At the DFT (r2SCAN) level, La4Zn2O in I4/mmm shows a magnetic moment of 0.00 μ_B/atom.

According to DFT (r2SCAN), Y3RuGe3 in C2/m has a formation enthalpy of -0.91 eV atom⁻¹.

According to hybrid DFT (HSE06), PrIO5 in C2/c (carriers: electrons) (remark: without spin-orbit coupling) has a smallest vertical energy difference, up to 5 eV, between the electron band and the next band near the conduction band edge in HSE06 of 1.92 eV.

According to the study of doping limits (r²SCAN, against HSE06's band edges), InO$_{6}$SbZn$_{2}$ in R3 has an n-type doping limit below the conduction band minimum of -0.32 eV and a p-type pinning level E$_{pin}$ − E$_{VBM}$ of 1.98 eV.

According to DFT (r2SCAN), Al$_{2}$O$_{5}$V in C2/c has a magnetic moment of 0.00 μ_B/atom.

At the DFT (r2SCAN) level, Lu$_{4}$O$_{9}$Sr$_{3}$ in R3 shows a K$_{0}$ of 127 GPa.

At the DFT (r2SCAN) level, NiPd$_{2}$Te$_{2}$ in Ibam shows a formation enthalpy of -0.30 eV atom⁻¹.

At the a hybrid's calculation of manganese's light (HSE06 ΔSCF on r²SCAN+U's structure, scaled to measurement) level, B$_{2}$CaMgO$_{5}$ in P2$_{1}$/c shows an E$_{em}$(Mn²⁺) of 1.88 eV.

At the DFT (r2SCAN) level, Al$_{12}$Ca in I4/mmm shows a mass density of 2.64 g/cm3, a decomposition energy (negative if stable) of 39 meV per atom, a cohesive energy of the solid of 3.53 eV atom⁻¹ and a density of states at the Fermi level of 0.39 per eV per atom.

According to r²SCAN+rVV10, AgCdGaTe$_{3}$ in C222$_{1}$ has a K$_{0}$ of 46 GPa.

According to DFT (r2SCAN), FeLaRhSi$_{2}$ in I$\bar{4}$m2 has a K$_{0}$ of 110 GPa.

According to DFT (r2SCAN), a (11$\bar{2}$) slab of HgO$_{2}$ in C2/m has a surface energy of 0.37 J/m^2.

According to r²SCAN+rVV10, CrNbS$_{5}$ in P2$_{1}$/m has a formation enthalpy of -0.93 eV atom⁻¹.

According to HSE06+D3, GeSiSe3 in P21/c has a formation enthalpy of -0.36 eV atom⁻¹.

At the hybrid DFT (HSE06) level, VS4I in C2/c shows a calculated bandgap of 0.00 eV.

At the hybrid DFT (HSE06) level, Bi$_{5}$CoFe$_{4}$O$_{15}$ in P1 shows a calculated bandgap of 3.09 eV.